DFT results

When HfNbO₄ [P2₁, monoclinic] is calculated with DFT-r2SCAN (remark: doubtful: it includes the strain energy of another functional's geometry), the formation energy from the elements is -3.24 eV/atom.
When CdZn₃SeSTe₂ [P3m1, trigonal] (2 + 2 superlattice) is calculated with DFT (LDA), the formation energy from the elements is -0.46 eV/atom.
When Na₂Bi₂S₃Te [Cm, monoclinic] is calculated with MS2 (remark: doubtful: it includes the strain energy of another functional's geometry), the formation energy from the elements is -0.72 eV/atom.
We ran DFT-PBE on HfNbC₂ [P-6m2, hexagonal] and found that its formation energy from the elements is -0.61 eV/atom.
When CoPt [P4/nmm, tetragonal] (4 + 4 superlattice) is calculated with DFT-PBE, the formation energy from the elements is 0.00 eV/atom. In experiments on CoPt (P4/mmm), the formation enthalpy is -25 kJ/mol (thermochemical compilation).
We ran PET-OMat-S (machine-learned potential) on CoPdNi₂ [P2/m, monoclinic] and found that its formation energy from the elements is 0.07 eV/atom.
We ran DFT-PBE on NbSbTe8 [P422] (1 + 1 superlattice) and found that its formation energy from the elements is -0.08 eV/atom.
When Ca₃Pb [Pm-3m, cubic] is calculated with DFT-r2SCAN, the formation energy from the elements is -0.49 eV/atom.